Simulation summary

## Ca3AsClBr2 (P4/mmm)
DFT-LDA results
volume: 26.8 Å³ per atom

## Rb3RuH6 (Fm-3m), at 3 GPa
DFT (PBEsol) results
volume: 14.9 Å³ per atom

## Fe4As3PSe4 (P1), ordered P1 structure with 50% unlike-atom pairs
DFT (PBEsol) results
volume: 15.0 Å³ per atom

## CsCl-type IrAl, pressure: 12 GPa
MACE-MPA-0 (machine-learned potential) results
volume: 13.1 Å³ per atom

## V4Mn (R-3m)
r2SCAN meta-GGA results
volume: 12.6 Å³ per atom

## ordered Mg0.25Cd0.75Se0.75Te0.25 (Pmm2), (001) biaxial strain, ε = -1%
DFT (PBEsol) results
volume: 22.9 Å³ per atom

## ordered Mo0.5W0.5FeAs2 (Pm)
r2SCAN meta-GGA results
volume: 15.5 Å³ per atom

## InZr3Bi5 (P6/mmm)
DFT (PBEsol) results
volume: 30.3 Å³ per atom

## Pd7Al3 (C2/m)
SevenNet-l3i5 (machine-learned potential) results
volume: 14.9 Å³ per atom

## IrCu5 (R32)
r2SCAN+rVV10 results
volume: 11.9 Å³ per atom

## ordered Mg0.25Zn0.75Se (Cm)
HSE06 hybrid DFT results
volume: 24.0 Å³ per atom

## ordered Cs1.5Na1.5P (P3m1)
r2SCAN meta-GGA results
volume: 37.2 Å³ per atom

## TiVF6 (I4/mmm)
r2SCAN meta-GGA results
volume: 14.8 Å³ per atom

## tungstenite (tungsten disulfide) (P6_3/mmc)
MACE-MPA-0+D3(BJ) (machine-learned potential) results
volume: 17.9 Å³ per atom
experiment: volume = 17.68 Å³/atom (diffraction)

## CoIn2TiO6 (R3), +2.25% biaxial strain in the (0001) plane
DFT (PBEsol) results
volume: 11.5 Å³ per atom

## NaSnTe2 (I4/mcm)
DFT (PBEsol) results
volume: 29.9 Å³ per atom